DFT results

crystal & space group & system & measured & functional & remark & result \\
\hline
K3SmAs2S8 & C2/c & on the r2SCAN+rVV10 structure & band gap 2.2 eV (UV/vis/NIR spectroscopy) & r2SCAN0 & 4f levels left out & theoretical E_gap 3.66 eV \\
tetragonal RbH2PO4 & - & - & - & vdW-DF-cx & - & theoretical E_gap 5.73 eV \\
SnNb2O6 & C2/c & - & SnNb2O6 (C2/c): a = 17.12 Å (film, 20 nm, X-ray diffraction, on the paper's own axes) & revPBE & - & a 17.472 Å; b lattice parameter 4.954 Å; lattice parameter c 5.740 Å; lattice angle β 92.49 ° \\
β-GaN & - & - & band gap 3.24 eV (zincblende, 300 K, direct) & HSE06 & - & theoretical E_gap 3.00 eV \\
calcite-type VBO3 & - & - & net moment 0.362 μB/atom (from static magnetisation) & rVV10 & - & net magnetization 0.40 μB/atom \\
Mn3Sn & #194 & - & a = 5.665, c = 4.533 Å (Ni3Sn (D0_19) type, Mn-saturated at 490-640 C, X-ray diffraction) & optB88-vdW & - & a 5.483 Å; lattice parameter c 4.367 Å \\
orthopyroxene-type MnGeO3 & - & - & ordered moment 4.27 μB (orthopyroxene (enstatite type), for Mn, 1.1 K, second Mn sublattice, neutron diffraction) & BEEF-vdW & - & spin magnetic moment of Mn 4.14 Bohr magnetons \\
alpha-Al2O3 & - & - & a = 4.758, c = 12.991 Å (α) & vdW-DF3-opt2 & - & a 4.787 Å; lattice parameter c 13.042 Å \\
tetragonal TlS & #140 & - & a = 7.79, c = 6.8 Å (TlSe type (B37), tetragonal, X-ray diffraction) & vdW-DF2 & - & a 8.199 Å; lattice parameter c 7.227 Å \\
Li3NiCoMnO6 & #5 & - & - & MS2 & - & spin magnetic moment of Ni 1.56 Bohr magnetons; spin magnetic moment of Mn 2.39 Bohr magnetons \\
ZnTe & F-43m & - & refractive index 2.7 (zincblende, 300 K) & r2SCAN0 & of the electrons alone, at long wavelengths & RI 2.63; linear birefringence 0.000 \\
zincblende AlN & - & - & AlN (P63mc): formation enthalpy -76.47 kcal/mol (single crystal, 298.15 K, direct nitridation calorimetry) & r2SCAN+D4 & - & heat of formation -1.66 eV per atom \\
kieserite-type FeSO4·H2O & - & - & a = 7.04, b = 7.576, c = 7.745 Å (single crystal, 113 K, single-crystal XRD, on the paper's own axes) & LDA & - & a 6.659 Å; b lattice parameter 7.758 Å; lattice parameter c 7.388 Å; lattice angle β 117.12 ° \\
alpha-NbO2 & #88 & - & bulk modulus 236 GPa (distorted rutile (alpha), single crystal, ultrasonic measurements) & PBE & - & incompressibility 212 GPa \\
P-phase NaNbO3 & - & - & band gap 3.28 eV (approximate) & optB86b-vdW & - & theoretical E_gap 2.42 eV \\
matlockite-type PbBrF & - & - & - & RPBE & it relaxed far from the starting structure & incompressibility 8 GPa \\
9R-BaRuO3 & - & - & - & r2SCAN & - & theoretical E_gap 0.00 eV \\
ordered Ba0.5Sr0.5TiO3 & #225 & r2SCAN-optimized structure & Ba0.5Sr0.5TiO3 (alloy, Pm-3m): smallest direct gap 3.96 eV (film, optical transmittance) & DD-RSH-CAM with spin-orbit coupling & - & theoretical min. direct gap 4.12 eV \\
MoSi2-type OsAl2 & - & - & - & PBE0 & - & heat of formation -0.77 eV per atom \\
Pb2(VO)3(SeO3)5 & #62 & - & a = 17.013, b = 10.71, c = 9.059 Å (293 K, diffraction, on the paper's own axes) & r2SCAN0 & - & a 16.986 Å; b lattice parameter 10.686 Å; lattice parameter c 9.015 Å \\
Na2ZnGe2Se6 & #140 & - & a = 7.757, c = 18.734 Å (293 K, diffraction) & rVV10 & - & a 7.844 Å; lattice parameter c 19.091 Å \\
cubic BaF2 & #225 & - & highest zone-centre phonon 240.9 cm⁻¹ (fluorite, single crystal, 300 K, Raman spectroscopy) & vdW-DF-cx & without LO-TO splitting & ω_max(Γ) 242 cm-1 \\
face-centered tetragonal In & - & - & volume 26.14 Å³/atom (diffraction) & r2SCAN0 & - & volume 25.9 Å³ per atom \\
GdIn3 & Pm-3m & - & a = 4.606 Å (powder, 297 K, X-ray diffraction) & rev-vdW-DF2 & - & a 4.634 Å \\
cubic perovskite BaIrO3 & - & - & volume 13.79 Å³/atom (diffraction) & BEEF-vdW & - & volume 13.6 Å³ per atom \\
alpha-BeH2 & - & - & - & r2SCAN+D4 & - & C33 96.7 GPa; C44 33.9 GPa; C66 26.1 GPa \\
MnSn2 & #140 & - & a = 6.659 Å (CuAl2 (C16) type, X-ray diffraction) & PBE+D3 & - & a 6.546 Å; lattice parameter c 5.346 Å \\
LiSrAlF6 & #163 & - & - & PBE+D3 & - & volume 12.9 Å³ per atom \\
rocksalt RbI & #225 & geometry optimized at the r²SCAN+rVV10 level & band gap 6.3 eV (NaCl structure) & evGW0 & - & theoretical E_gap 6.80 eV \\
NbFeSb half-Heusler & - & - & - & r2SCANh & - & spin magnetic moment of Nb 0.00 Bohr magnetons; spin magnetic moment of Fe 0.00 Bohr magnetons \\
Pb4V2O4(Se2O5)(SeO3)4 & #43 & - & - & vdW-DF2 & - & heat of formation -1.43 eV per atom \\
spinel CoCr2O4 & - & - & volume 10.34 Å³/atom (diffraction) & PBE & - & volume 10.4 Å³ per atom \\